SnZrBa2O6 [Fm-3m]; MACE-MPA-0 (machine-learned potential); volume 15.0 Å³ per atom
TaBiO4 [Cmmm], P2/m starting geometry; PBEsol; computed smallest direct gap 1.650 eV [measured: TaBiO4 (P-1): band gap 2.77 eV (powder, UV-visible diffuse reflectance)]